First-principles data

Ca1 O2 Te1 Ti1 in P3m1, [0001]–[11̄00] shear strain: +4.5% / SevenNet-0 (machine-learned potential) (remark: without LO-TO splitting) / highest zone-center phonon frequency 528 cm⁻¹
Al2 Co1 Rh1 in P4/mmm, -1.5% uniaxial strain parallel to [100] / MACE-MPA-0 (machine-learned potential) (remark: without LO-TO splitting) / highest zone-center phonon frequency 366 cm⁻¹
C2 Si1 Ti1 in P3m1, (0001) biaxial strain, ε = +1.5% / DFT (PBEsol) / lattice constant a 3.226 Å / lattice constant c 10.47 Å / density 3.517 g/cm³ / mean distance to the nearest neighbour 1.943 Å / shortest distance from C to its first shell of neighbours 1.892 Å / longest distance from C to its first shell of neighbours 2.071 Å
Mo1 Re1 Se4, sheet, cell parameters taken from MoReS₄ / rSCAN / theoretical band gap 0.00 eV
Ge1 Sc2 Se2 Te2 in Imm2 / DFT (PBEsol) / formation energy -0.99 eV per atom
Co3 O7 P1 in R3m / PBE+U / net magnetic moment 0.00 μB per atom
B2 N1 P1 in P6̄m2 / r2SCAN+rVV10 / volume 12.4 Å³ per atom
A-type yttrium oxide in P3̄m1 / PBEsol0 / theoretical smallest direct gap 6.808 eV [measured: Y2O3 (Ia-3): band gap = 5.6 eV (approximate value)]
GdNiPb in Pnma / PBE+U / lattice constant a 7.303 Å / lattice constant b 4.586 Å / lattice constant c 7.857 Å
As1 Bi1 Se4 in I4₁/a / DFT (PBEsol) / density 6.405 g/cm³ / mean distance to the nearest neighbour 2.520 Å / lattice constant a 6.402 Å / lattice constant c 15.18 Å / mean distance from the Se site to its first shell of neighbours 2.439 Å
As2 In4 N1 P1 in R3m / PET-OMat-S (machine-learned potential) / lowest optical phonon at the zone centre (negative if imaginary) 34.45 cm⁻¹
Mn2 O3 Rb2 in I2₁3 / PBE+U / lattice constant a 8.760 Å
aluminum nitride (AlN), sheet, uniaxially strained by +0.8% along a shortest lattice vector / DFT (PBEsol) / electron affinity 2.46 eV
Mn3 Sn2 V3 in Pm, +2% [010] uniaxial strain, lateral dimensions fixed / DFT-LDA / theoretical band gap 0.00 eV
ordered CoSi₀.₂₅Ge₀.₇₅ in R3, (0001) biaxial strain, ε = -1% / DFT (PBE) / theoretical band gap 0.00 eV
Fe1 H2 O2, sheet / MACE-MPA-0 (machine-learned potential) / lowest optical phonon at the zone centre (negative if imaginary) 188.2 cm⁻¹
hafnium germanate (HfGeO₄) in Cmmm / DFT (PBE) (remark: without LO-TO splitting) / highest zone-center phonon frequency 774 cm⁻¹
Mg5 Na2 Sn3 in I4/mmm, (001) biaxial strain, ε = +0.75% / DFT (PBEsol) / volume 25.6 Å³ per atom
GeSn2N4 in P21/m / r2SCAN meta-GGA (remark: doubtful) / hole mass (harmonic mean over directions) 5.123 m_e
Br10 Co1 Y6 in P1̄, -1% uniaxial strain parallel to [100] / DFT (PBEsol) / lattice constant a 7.088 Å
Ta1 Ti1 in Cmmm / DFT-LDA / lowest optical phonon at the zone centre (negative if imaginary) 37.04 cm⁻¹
Hf2Zr3C5 in R-3m, -0.5% uniaxial strain along [1-100] / PET-OMAD-S (machine-learned potential) / volume 12.5 Å³ per atom
K1 La1 O6 Ru2 in Amm2 / DFT (PBE) / formation energy -1.65 eV per atom
Hf1 Li2 Pb1 Se4 in Pmm2 / DFT (PBE) / theoretical band gap 0.44 eV
As2 Cd1 Ga2 in Cmmm, at a pressure of 4 GPa / PBE+D3(BJ) (remark: doubtful) / density of states within about 0.2 eV of the Fermi level 0.386 states/eV per atom
ferroelectric lithium niobate in R3c, +2.4% uniaxial strain parallel to [0001] / DFT (PBE) / volume 11.0 Å³ per atom [measured: unstrained LiNbO3 (R3c): volume = 10.55 Å³/atom (diffraction)]
anatase TiO2 in I41/amd, -2% biaxial strain in the (100) plane / DFT (PBEsol) / mean electron effective mass 0.54 electron masses [measured: unstrained TiO2 (anatase, I41/amd): electron mass = 1 m_e (approximate)]
rocksalt cesium chloride in Fm3̄m / PET-OMAD-S (machine-learned potential) / volume 40.9 Å³ per atom [measured: volume = 43.24 Å³/atom (diffraction)]
alpha-NaH₂N, +1.5% uniaxial strain parallel to [001] / DFT (PBEsol) / static dielectric constant 5.5
Hf1 Pt1 Se2 Te2 in P2/m, at a pressure of 1 GPa / r2SCAN+rVV10 / theoretical band gap 0.00 eV
ordered Hg₀.₂₅Zn₀.₇₅S in P3m1, (0001) biaxial strain, ε = +0.75% / DFT (PBE) / lattice constant a 3.957 Å / lattice constant c 12.96 Å / density 4.958 g/cm³ / mean distance to the nearest neighbour 2.386 Å / shortest distance from Hg to its first shell of neighbours 2.545 Å / longest distance from Hg to its first shell of neighbours 2.553 Å
YTiAl2O6 in I-42m, on the lattice of YLuAl2O6 / PBEsol0 / net magnetic moment 0.10 μB per atom